Simulation summary

crystal; symmetry; case; theory; cell volume per atom [Å^3/atom]; measured
VNaCs2O4; Cmc21; -; DFT (PBE); 21.9; VNaCs2O4 (P21/m): volume 20.14 Å³/atom (diffraction)
Hf2CuN2; I4/mmm; no spin; DFT (r2SCAN); 12.0; -
RbLiMn2As2; P4/nmm; -; r2SCAN+rVV10; 21.9; -
NiK2Cl6; Fm-3m; -; DFT (PBE); 26.2; -